Calculated properties

PBEsol gives ZrNbMoP3 (R3) (remark: without LO-TO splitting) a maximum zone-center phonon frequency (no LO-TO splitting) of 395 cm^-1.
Measurements on LiInS2 (Pna21) find a highest zone-centre phonon of 400.4 cm⁻¹ (single crystal, polarized infrared reflectivity fit). PBEsol gives LiInS<sub>2</sub> (I4/mcm) (remark: without LO-TO splitting) a maximum zone-center phonon frequency (no LO-TO splitting) of 358 cm^-1.
PBEsol predicts that B2 RhGa (Pm-3m) (remark: without LO-TO splitting) has a maximum zone-center phonon frequency (no LO-TO splitting) of 193 cm^-1.
r2SCAN predicts that Mg3Hg2ZnS6 (P3m1) (remark: without LO-TO splitting) has a maximum zone-center phonon frequency (no LO-TO splitting) of 401 cm^-1.
PBEsol gives Na<sub>2</sub>CrSnI<sub>6</sub> (R3) (remark: without LO-TO splitting) a maximum zone-center phonon frequency (no LO-TO splitting) of 164 cm^-1.
HSE06 gives Sr<sub>4</sub>GeS<sub>5</sub> (I4) (at 2 gigapascals) (remark: without LO-TO splitting) a maximum zone-center phonon frequency (no LO-TO splitting) of 273 cm^-1.
PBEsol gives Cu<sub>2</sub>SbTe (Amm2) (remark: without LO-TO splitting) a maximum zone-center phonon frequency (no LO-TO splitting) of 231 cm^-1.
HSE06 predicts that hexagonal WC ((11-20) in-plane biaxial strain of +3%, no out-of-plane cell relaxation) (remark: without LO-TO splitting) has a maximum zone-center phonon frequency (no LO-TO splitting) of 599 cm^-1.
HSE06 gives Mg<sub>2</sub>Cd<sub>2</sub>S<sub>3</sub>Se (P3m1) (remark: without LO-TO splitting) a maximum zone-center phonon frequency (no LO-TO splitting) of 369 cm^-1.
PET-OMat-S (machine-learned potential) predicts that Mg<sub>3</sub>AuCu<sub>2</sub> (P-3m1) (remark: without LO-TO splitting) has a maximum zone-center phonon frequency (no LO-TO splitting) of 264 cm^-1.
PET-OMat-S (machine-learned potential) gives YCuOSe (P4/nmm) (at 5 gigapascals) (remark: without LO-TO splitting) a maximum zone-center phonon frequency (no LO-TO splitting) of 532 cm^-1.
SevenNet-0+D3(BJ) (machine-learned potential) predicts that Sr<sub>2</sub>ScTaO<sub>6</sub> (R-3) (remark: without LO-TO splitting) has a maximum zone-center phonon frequency (no LO-TO splitting) of 814 cm^-1.
r2SCAN gives Fr<sub>2</sub>Ag<sub>3</sub>Cl<sub>5</sub> (C2/m) (fixed Fr<sub>2</sub>Na<sub>3</sub>Cl<sub>5</sub> cell) (remark: without LO-TO splitting) a maximum zone-center phonon frequency (no LO-TO splitting) of 179 cm^-1.
r²SCAN+D3(BJ) predicts that monoclinic As2Se3 (P21/c) (+0.75% biaxial strain in the (010) plane) (remark: without LO-TO splitting) has a maximum zone-center phonon frequency (no LO-TO splitting) of 283 cm^-1.
r2SCAN predicts that Cs2Be2PAs (P-6m2) (remark: without LO-TO splitting) has a maximum zone-center phonon frequency (no LO-TO splitting) of 552 cm^-1.
PBEsol gives Li<sub>2</sub>Nb<sub>2</sub>Se<sub>3</sub>O (P3m1) (remark: without LO-TO splitting) a maximum zone-center phonon frequency (no LO-TO splitting) of 481 cm^-1.
PBEsol predicts that Ba2AgO2F (R-3m) (remark: without LO-TO splitting) has a maximum zone-center phonon frequency (no LO-TO splitting) of 546 cm^-1.
MACE-MPA-0 (machine-learned potential) predicts that Zr<sub>2</sub>ZnSi (P4/mmm) (remark: without LO-TO splitting) has a maximum zone-center phonon frequency (no LO-TO splitting) of 326 cm^-1.
PBEsol gives ordered Mg<sub>0.25</sub>Cd<sub>0.75</sub>O (P-4m2) (remark: without LO-TO splitting) a maximum zone-center phonon frequency (no LO-TO splitting) of 522 cm^-1.
PBEsol predicts that Y<sub>3</sub>CoNi<sub>2</sub> (P4/mmm) (remark: without LO-TO splitting) has a maximum zone-center phonon frequency (no LO-TO splitting) of 193 cm^-1.
r2SCAN gives Ga6NP5 (Pmm2) (remark: without LO-TO splitting) a maximum zone-center phonon frequency (no LO-TO splitting) of 574 cm^-1.
SevenNet-0 (machine-learned potential) predicts that Ti<sub>2</sub>NbAu (Fm-3m) (remark: without LO-TO splitting) has a maximum zone-center phonon frequency (no LO-TO splitting) of 134 cm^-1.
PET-OMat-S (machine-learned potential) gives YRuCu (Imma) ((001) in-plane biaxial strain of +1%) (remark: without LO-TO splitting) a maximum zone-center phonon frequency (no LO-TO splitting) of 241 cm^-1.
LDA gives ordered BaSe<sub>0.25</sub>Te<sub>0.75</sub> (Pmmm) (remark: without LO-TO splitting) a maximum zone-center phonon frequency (no LO-TO splitting) of 124 cm^-1.
r²SCAN+D3(BJ) predicts that Zr<sub>3</sub>SeS<sub>5</sub> (R3) ((0001) in-plane biaxial strain of +1%) (remark: without LO-TO splitting) has a maximum zone-center phonon frequency (no LO-TO splitting) of 316 cm^-1.
PBEsol gives ordered Sn<sub>0.3</sub>Ge<sub>0.1</sub>Si<sub>0.6</sub> (R3m) (sheared by +1.12% between the [0001] and [11-20] axes) (remark: without LO-TO splitting) a maximum zone-center phonon frequency (no LO-TO splitting) of 453 cm^-1.
PBEsol gives In3BN2P2 (P-4m2) (remark: without LO-TO splitting) a maximum zone-center phonon frequency (no LO-TO splitting) of 635 cm^-1.
MEAM (force field) predicts that Mn<sub>5</sub>Fe (P-62m) (sheared by +1.12% between the [11-20] and [1-100] axes) (remark: without LO-TO splitting) has a maximum zone-center phonon frequency (no LO-TO splitting) of 238 cm^-1.
PBEsol predicts that Ba<sub>2</sub>SrIn<sub>2</sub> (P-3m1) (remark: without LO-TO splitting) has a maximum zone-center phonon frequency (no LO-TO splitting) of 119 cm^-1.
HSE06 predicts that La<sub>4</sub>Pd<sub>2</sub>Zn<sub>2</sub>BC (I4/mmm) (remark: without LO-TO splitting) has a maximum zone-center phonon frequency (no LO-TO splitting) of 788 cm^-1.
rVV10 gives TiW<sub>2</sub>O<sub>8</sub> (P-3m1) (fixed HfW<sub>2</sub>O<sub>8</sub> cell) (remark: doubtful: it relaxed to a cell whose proportions differ from the given one's by over 8%; without LO-TO splitting) a maximum zone-center phonon frequency (no LO-TO splitting) of 960 cm^-1.
HSE06 predicts that LiRuIn<sub>2</sub> (Fm-3m) (remark: without LO-TO splitting) has a maximum zone-center phonon frequency (no LO-TO splitting) of 350 cm^-1.